cubic Ir-Rh-Zn-Al compound IrRhZnAl [F-43m] was studied in HSEsol+SOC, where its B0 equals 239 GPa.
monoclinic AgSbO2 [C2/c] (at the lattice parameters of NaSbO2) was studied in DD-r2SCANH, where its calculated minimum vertical band gap equals 2.539 eV.
Within PET-MAD-S 1.6 (machine-learned potential), half-Heusler titanium cobalt antimonide ((001) plane strained biaxially by +0.75%) is found to have a V/N of 16.8 Å³ per atom.
Within HSE06 hybrid DFT, cubic magnesium titanium oxide (MgTi2O4) [Fd-3m] (under uniaxial strain of +2% in the [001] direction, other dimensions fixed) is found to have a density of states N(E) averaged over approximately EF ± 0.4 eV of 0.339 states/eV per atom, a strain-induced change in total energy of 3.301 meV per atom and a tension-positive uniaxial stress of 4.925 GPa.
trigonal beryllium strontium arsenide (Be2SrAs2) [P-3m1] was studied in r2SCAN meta-GGA, where its lowest optical-branch frequency at the BZ center (negative for an imaginary mode) equals 83.66 cm⁻¹.
Within DFT (PBEsol), Cu3Au-type Pt3Sn ((111) plane strained biaxially by +0.5%) is found to have a V/N of 16.2 Å³ per atom. When unstrained Pt3Sn (Pm-3m) is measured, the volume is 16.00 Å³/atom (diffraction).
Within r2SCAN meta-GGA, trigonal KFeO6Cl [P312] is found to have a V/N of 12.7 Å³ per atom.
cubic Cs3SeO4H [P-43m] was studied in DFT (PBEsol), where its directional harmonic mean hole mass ⟨1/mh*⟩⁻¹ equals 0.573 m_0, its polycrystalline shear modulus in the Voigt-Reuss-Hill approximation equals 10.41 GPa, its Young's modulus (Voigt–Reuss–Hill average) equals 26.67 GPa, its elastic modulus C11 equals 33.80 GPa and its elastic modulus C12 equals 13.47 GPa.
Within r2SCAN+rVV10, orthorhombic rhenium titanium boride (ReTiB2) [Amm2] is found to have a V/N of 9.9 Å³ per atom.
Within r2SCAN meta-GGA, AuPd2Sn2Sb [R-3m] is found to have a V/N of 21.8 Å³ per atom.
cubic Nb-W compound NbW [Pm-3m] was studied in rMS-RPBEl, where its formation energy per atom equals -0.05 eV atom⁻¹.
Within HISS, SrPt3Zn2 [P6/mmm] is found to have a calculated energy gap of 0.00 eV.
Within DFT (PBEsol), orthorhombic barium indium bismuth antimonide (Ba2In6BiSb) [Amm2] is found to have a formation energy per atom of -0.36 eV atom⁻¹.
rhombohedral Zr-Cu-Ni-Ga compound ZrCu3NiGa [R3m] was studied in HSE06 hybrid DFT, where its density of states N(E) averaged over approximately EF ± 0.4 eV equals 0.235 states/eV per atom and its ω_max(Γ) of the simulation cell equals 347.3 cm⁻¹.
tetragonal Sc-Mg-Au compound ScMgAu2 [P4/mmm] was studied in DFT (PBEsol), where its ρλ figure of merit for basal-plane transport equals 10.56 10⁻¹⁶ Ω m², its ρλ figure of merit for c-axis transport equals 8.063 10⁻¹⁶ Ω m², its ν (Hill average) equals 0.339, its aggregate compressional wave velocity VP equals 3.683 km s⁻¹, its polycrystalline shear wave velocity equals 1.815 km s⁻¹ and its ΘD (elastic) equals 230.7 K.
Within PET-OMat-S (machine-learned potential), tetragonal Ba2MnZn2As2O2 [I4/mmm] ((001) plane strained biaxially by +1%) is found to have a lowest optical-branch frequency at the BZ center (negative for an imaginary mode) of 49.76 cm⁻¹.
Within r2SCAN-L, tetragonal Sc-Rh-Ag compound ScRhAg2 [I4/mmm] is found to have a V/N of 17.0 Å³ per atom.
Within AM05+SOC, VCo [Pm-3m] is found to have a density of states N(E) averaged over approximately EF ± 0.2 eV of 1.181 states/eV per atom, a largest atomic spin magnetic moment of 1.211 μB and a largest magnitude of the atomic orbital moment μL of 0.041 μB.
tetragonal Y-Ti-In-Al compound YTiInAl [P4mm] was studied in HSE06 hybrid DFT (remark: not the ground state), where its calculated energy gap equals 0.00 eV.
Within DFT-LDA, monoclinic Au-Ag compound Au3Ag2 [C2/m] ((001) plane strained biaxially by -2.4%) is found to have a calculated energy gap of 0.00 eV.
K2CdSnS4 [C2] (+0.8% uniaxial strain along [010]) was studied in RS-DDH, where its calculated energy gap equals 3.58 eV. Measurements on unstrained K2CdSnS4 (monoclinic) find a band gap of 2.2 eV.
monoclinic gallium monotelluride [C2/m] was studied in rVV10, where its V/N equals 31.4 Å³ per atom. As measured, it has a volume of 29.94 Å³/atom (diffraction).
Within DFT-LDA, cubic rubidium yttrium ruthenium hydride (RbYRuH6) [F-43m] is found to have a formation energy per atom of -0.46 eV atom⁻¹.
monoclinic Ga2S2Se [Cc] ((001) plane strained biaxially by -3%) was studied in DFT-LDA, where its V/N equals 20.8 Å³ per atom.
Within DFT (PBEsol), Zn4SSe2Te [I-42m] is found to have a directional harmonic mean hole mass ⟨1/mh*⟩⁻¹ of 0.259 m_0, a polycrystalline shear modulus in the Voigt-Reuss-Hill approximation of 28.78 GPa, a Young's modulus (Voigt–Reuss–Hill average) of 75.03 GPa, an elastic modulus C11 of 87.79 GPa and an elastic modulus C12 of 51.27 GPa.
rhombohedral Ti2Ge5C7 [R3m] ((0001) plane strained biaxially by -2.4%) was studied in r2SCAN0, where its calculated energy gap equals 1.90 eV.
monoclinic ordered Ta0.5Nb0.5Pt [C2/m] was studied in r2SCAN meta-GGA, where its formation energy per atom equals -0.68 eV atom⁻¹.
trigonal tin platinum telluride (Sn2PtTe6) [P-3m1] was studied in rev-vdW-DF2, where its polycrystalline shear modulus in the Voigt-Reuss-Hill approximation equals 13.25 GPa, its Young's modulus (Voigt–Reuss–Hill average) equals 36.09 GPa, its elastic modulus C11 equals 83.28 GPa, its elastic modulus C12 equals 33.40 GPa, its elastic modulus C13 equals 32.54 GPa and its elastic modulus C33 equals 46.53 GPa.
Within MACE-MPA-0 (machine-learned potential), orthorhombic potassium lithium bismuth antimonide (K2Li4BiSb) [Pmm2] is found to have a V/N of 28.7 Å³ per atom.
Within rVV10, NbMo3S2Se6 [P3m1] is found to have a lowest optical-branch frequency at the BZ center (negative for an imaginary mode) of 15.27 cm⁻¹.
D022 VNi3 [I4/mmm] was studied in RPA@r2SCAN, where its formation energy per atom equals -0.23 eV atom⁻¹.
tetragonal AgIn3P2Te2 [P-4m2] was studied in GAM, where its calculated energy gap equals 0.00 eV.